DFT results

As5B2Ga2In (#160) by r2SCAN => average volume per atom 20.2 Å³/atom
Cd5MgTe7Zn (#160), +2% strain applied along the [11-20] axis by r2SCAN => harmonic average of the effective mass of holes over crystal directions 0.281 m0, strain energy E_s 1.604 meV/atom, tension-positive uniaxial stress 0.797 GPa
C6H16I2N2Pd (#15), under 3 GPa pressure by r²SCAN+rVV10 (remark: doubtful) => harmonic average of the effective mass of holes over crystal directions 1.653 m0
HfFe4Cu (F-43m) by r2SCAN => bulk modulus B 154 GPa
BePb4SSe4 (#87) by r2SCAN => average volume per atom 26.3 Å³/atom
BiHRbY (#160), at the lattice parameters of RbInBiH by HSE06 (remark: doubtful) => harmonic average of the effective mass of holes over crystal directions 1.426 m0
BaIn2O6Sn (#148), at the lattice parameters of SrIn2SnO6 by HSE06 => CBM effective mass 0.35 m0
Sn3Te (#123) by r2SCAN => ρ_calc 6.690 g/cm^3, avg. NN distance r_NN 3.097 angstrom, lattice constant a 4.379 angstrom, unit-cell parameter c 6.260 angstrom, Te-site bond length averaged over the 4 nearest neighbours 3.097 angstrom
N4Ti3V2 (#12), under 4 GPa pressure by r²SCAN+SOC => DOS near E_F (about ±0.2 eV) 0.266 states/eV per atom
NiAs-type VS (P63/mmc) by LDA => average volume per atom 12.6 Å³/atom; vs experiment: volume = 14.21 Å³/atom (diffraction)
AuMgSb (#216) by r2SCAN => DOS near E_F (about ±0.2 eV) 0.141 states/eV per atom
NbSeTe (#164) by vdW-DF-cx => DOS near E_F (about ±0.4 eV) 0.611 states/eV per atom